- HfSeTe (space group P3m1), +3.6% uniaxial strain along [11-20]: HSE06+D3(BJ) DOS near EF (about ±0.2 eV) 0.132 states/eV per atom, E_strain 9.197 meV per atom, uniaxial normal stress (compression negative) 3.266 GPa
- ZnGaScO4 (space group R3m, no. 160): DFT (PBEsol) min. optical phonon freq. at Γ (imag. as negative) 100.7 cm⁻¹, ⟨ε∞⟩ 4.456, direction-averaged n(0) 2.111, signed birefringence (nε − nω) -0.022
- TaZr3C2N2 (space group R-3m, no. 166): HSE06 hybrid DFT computed band gap 0.00 eV
- ordered Hf2.5Ti0.5Sn (space group I4/mmm, no. 139): DFT-LDA E_f -0.30 eV/atom
- Ni2CoZr3Si3 (space group P-62m, no. 189): DFT (PBEsol) mean atomic volume 14.4 Å³/atom
- RbSbTe2 (space group R3m, no. 160): OFR2 E_f -0.55 eV/atom
- In3Cr2NbHf6 (space group Cmmm, no. 65): DFT-LDA (remark: doubtful: it includes the strain energy of another functional's geometry) energy relative to the composition-weighted average of Hf2CrIn and Hf2NbIn in their P4/mmm forms 19.28 meV per atom
- GeSi2 (space group P-3m1, no. 164), 0.5 GPa: DFT (PBEsol) mean atomic volume 20.7 Å³/atom
- Ge3Sn5 (space group P-43m): DFT-LDA DOS near EF (about ±0.2 eV) 0.063 states/eV per atom
- Ba3As2P4N8O6 (space group P-1, no. 2), +2.4% strain along [001], no Poisson relaxation: DFT (PBEsol) computed band gap 3.51 eV
- ZnSr3Ge3Si2 (space group P-62m, no. 189): MACE-MPA-0 (machine-learned potential) mean atomic volume 23.7 Å³/atom
- HfRu2B2 (space group I4/mmm), at 8 GPa: HSE06 hybrid DFT mean atomic volume 11.6 Å³/atom
- CdZn3Se2Te2 (space group Cm), +2.4% biaxial strain in the (001) plane: PET-MAD-S 1.6+D3(BJ) (machine-learned potential) E_strain 7.166 meV per atom, mean biaxial stress (tension positive) 1.743 GPa
- SiO2 (space group P6322, no. 182): DFT (PBEsol) mean atomic volume 15.9 Å³/atom [experiment: SiO2 (P3221): volume 12.55 Å³/atom (diffraction)]
- Pb3Mg2S3Se2 (space group R-3m, no. 166): MACE-MPA-0 (machine-learned potential) (remark: without LO-TO splitting) highest Γ-point phonon frequency 286 cm⁻¹
- Al2InN3 (space group P3m1, no. 156), +1.5% (10-10) biaxial strain: r2SCAN meta-GGA computed band gap 1.23 eV
- ErNaO2 (space group I41/amd, no. 141): r2SCAN+SOC magnetic moment 0.74 Bohr magnetons per atom
- Zr2Sn2PtS10 (space group P-3m1): HSE06 hybrid DFT computed band gap 1.35 eV
- In3Al2P4Sb (space group Imm2): HSE06 hybrid DFT mean atomic volume 25.1 Å³/atom
- TiAs (space group P-6m2), -2% biaxial strain in the (0001) plane: HSE06 hybrid DFT min. optical phonon freq. at Γ (imag. as negative) 263.4 cm⁻¹
- Nb2WV2 (space group R-3m, no. 166): vdW-DF-cx DOS near EF (about ±0.2 eV) 1.286 states/eV per atom
- PtNi3La4Si4 (space group C2, no. 5): DFT (PBEsol) mean atomic volume 20.2 Å³/atom
- ordered Mg0.75Zn0.25S (space group R-3m, no. 166): DFT (PBEsol) mass density 3.258 g/cm3, average distance from each atom to its closest neighbor 2.561 Å, a 3.637 Å, unit-cell parameter c 35.58 Å, avg. NN distance at the S site (6 neighbors) 2.570 Å
- Zn5SSe3Te (space group R3m): r2SCAN meta-GGA mean atomic volume 23.2 Å³/atom
- AgNi3N (space group Pm-3m, no. 221): HSE06 hybrid DFT computed band gap 0.00 eV
- InKO2 (space group P63/mmc, no. 194): r2SCAN meta-GGA min. optical phonon freq. at Γ (imag. as negative) 54.77 cm⁻¹, mean κ_lat (T = 300 K) 10.15 W/(m·K), 300 K lattice thermal conductivity (LTC) transverse to the c axis 12.35 W/(m·K), mean κ_lat of the monoisotopic crystal at T = 300 K 10.23 W/(m·K)
- Al5Ni (space group P-3m1, no. 164): OFR2 mean atomic volume 14.6 Å³/atom
- 4H-SnSe2 (space group P63mc): optB88-vdW mean atomic volume 26.7 Å³/atom [experiment: SnSe2 (P-3m1): volume 25.64 Å³/atom (diffraction)]
- NiRhY2 (space group P4/mmm, no. 123): DFT-LDA computed band gap 0.00 eV
- Al4CaSrO8 (space group F-43m, no. 216): DFT (PBEsol) hole effective mass (harmonic mean over directions) 2.404 mₑ, Hill-averaged shear modulus GH 40.79 GPa, Young's modulus (Voigt–Reuss–Hill average) 113.0 GPa, C11 185.8 GPa, C12 152.6 GPa
- GaCuZn4As (space group P4/mmm, no. 123): DFT (PBEsol) E_f 0.04 eV/atom
- CuPt-ordered InSb0.5As0.5: r2SCAN meta-GGA (remark: without LO-TO splitting) highest Γ-point phonon frequency 204 cm⁻¹